* GaAl4N2As3 (I-4m2, tetragonal): HSE formation energy -0.57 eV/atom
* LiCoSe2 (R-3m, rhombohedral): WC volume 16.6 Å³/atom
* VNi3AlGa (Pmm2), on the lattice of TaNi3AlGa: GGA-PBEsol calculated band gap 0.00 eV
* GaCl3 (P-1, triclinic): r2SCAN+D3(BJ) lattice constant a 6.761 Å, lattice constant b 6.841 Å, lattice constant c 6.846 Å, density 2.566 g/cm³, mean distance to the nearest neighbour 2.159 Å, shortest distance from Ga to its first shell of neighbours 2.105 Å; vs observed: density 2.47 g/cm³ (triclinic)
* Ti2V3Mo (R-3m, rhombohedral): GGA-PBEsol lowest optical phonon at the zone centre (negative if imaginary) 152.6 cm⁻¹
* TiRh2Al5 (Cm), -0.8% uniaxial strain along [001]: GGA-PBEsol calculated band gap 0.00 eV
* Mg2AgAlS4 (Ama2, orthorhombic): TPSS (remark: doubtful: it includes the strain energy of another functional's geometry) energy relative to the I-42m order 36.54 meV/atom
* Sn4SO7 (R3, rhombohedral): MACE-MPA-0 (machine-learned potential) bulk modulus 147 GPa
* MoNi4 (R-3m), on the lattice of MoPd4: r²SCAN density of states within about 0.2 eV of the Fermi level 1.388 states/eV per atom, spin polarisation near the Fermi level -57.34 %, largest spin moment on one atom 0.939 μB
* ZnVAlO4 (Imma), no spin: r²SCAN lattice constant a 5.872 Å, lattice constant b 5.528 Å, lattice constant c 8.472 Å, density 5.007 g/cm³, mean distance to the nearest neighbour 1.925 Å
* C2H2N6O4 (P21/c, monoclinic), at 1.5 GPa: BEEF-vdW volume 11.1 Å³/atom; vs observed: C2H2N6O4 (P21/c) at ambient pressure: volume 11.47 Å³/atom (293 K, diffraction)
* ZrTaW2C4 (C2/m, monoclinic): GGA-PBEsol density of states within about 0.2 eV of the Fermi level 0.243 states/eV per atom
* Al2Te3 (I41md), +3.6% uniaxial strain along [110]: revPBE0 calculated smallest direct gap 3.189 eV; vs observed: unstrained Al2Te3 (wurtzite, P63mc): optical gap 2.2 eV (300 K)
* VPt (P4/nmm): LDA volume 13.9 Å³/atom; vs observed: VPt (P4/mmm): volume 14.08 Å³/atom (diffraction)
* C9H6CrO3 (P21/m, monoclinic), at 3 GPa: TASK mean electron effective mass 2.54 m_e
* Ir2Sn2SeS (Pc, monoclinic), -1.2% equibiaxial strain in (010): GGA-PBEsol hole mass (harmonic mean over directions) 0.344 m_e, energy relative to the unstrained cell 4.922 meV/atom, mean in-plane stress, positive in tension -3.462 GPa